| Formula | Symmetry | Case | Functional | Remark | Result | experimental value |
|---|---|---|---|---|---|---|
| Mg3Zn2S3Se2 | R3m | - | SevenNet-l3i5 (machine-learned potential) | - | elastic constant C44 14.69 GPa; Poisson's ratio (Hill average) 0.350; longitudinal speed of sound in a polycrystal 4.963 km/s; transverse speed of sound in a polycrystal 2.381 km/s; elastic Debye temperature 278.7 K | - |
| cubic AsNa6O8P | P23 | under 7.5 GPa pressure | RPBE | doubtful | hole mass (harmonic mean over directions) 4.133 m_e | - |
| monoclinic barium bismuthate | C2/m | +1% uniaxial strain parallel to [010] | GGA-PBE | - | volume 17 Å³/atom | unstrained BaBiO3 (C2/m): volume 16.35 Å³/atom (diffraction) |
| monoclinic AlGaS3 | Cc | under biaxial strain of -1.5% in the (001) plane | GGA-PBE | - | hole mass (harmonic mean over directions) 1.398 m_e | - |
| orthorhombic copper antimony disulfide (CuSbS2) | Pnma | +0.5% uniaxial strain parallel to [001] | PET-OMat-S (machine-learned potential) | - | volume 21 Å³/atom | unstrained CuSbS2 (Pnma): volume 20.70 Å³/atom (diffraction) |
| orthorhombic-II hafnium oxide | - | under biaxial strain of +1% in the (010) plane | DFT-LDA | - | calculated smallest direct gap 3.043 eV | unstrained HfO2 (monoclinic, P21/c): smallest direct gap 5.61 eV (powder, 300 K, diffuse reflectance) |
| trigonal S4TaW | P-3m1 | - | rVV10 | - | elastic constant C44 9.53 GPa | - |
| TaVSe5 | I4mm | at 6 GPa | GGA-PBE | - | density of states within about 0.2 eV of the Fermi level 0.578 states/eV per atom; largest spin moment on one atom 0.000 μB | - |
| MgHgS2 | R3m | -1.5% biaxial strain in the (0001) plane | PET-MAD-S 1.6 (machine-learned potential) | - | energy relative to the unstrained cell 3.442 meV/atom; mean in-plane stress, positive in tension -1.484 GPa | - |
| tetragonal Hf2O8TiV | P-42m | - | GGA-PBE | - | magnetic moment 0.1 μB/atom | - |
| cubic Cd2GeLi | F-43m | - | GGA-PBE | - | volume 20 Å³/atom | - |
| trigonal NbS8TiW2 | P3m1 | +2% biaxial strain in (0001), no Poisson relaxation | PBE+D3(BJ) | - | mean distance to the nearest neighbour 2.439 Å; shortest distance from S to its first shell of neighbours 2.417 Å; longest distance from S to its first shell of neighbours 2.467 Å | - |
| trigonal Mg2Sb2Yb | P-3m1 | under biaxial strain of -0.75% in the (0001) plane | PET-OMat-S (machine-learned potential) | doubtful: it relaxed to a cell whose proportions differ from the given one's by over 8% | volume 27 Å³/atom | unstrained Mg2Sb2Yb (P-3m1): volume 28.24 Å³/atom (diffraction) |
| cubic AlRu2W | Fm-3m | at the lattice parameters of WFe2Al | WC | - | density of states within about 0.2 eV of the Fermi level 0.792 states/eV per atom; mean Fermi velocity 3.066 10⁵ m/s | - |
| orthorhombic CoKO4Pb | Pnma | - | PBE+U | - | magnetic moment 0.0 μB/atom | - |
| Be4CuZn | F-43m | - | GGA-PBE | - | formation energy -0.1 eV/atom | - |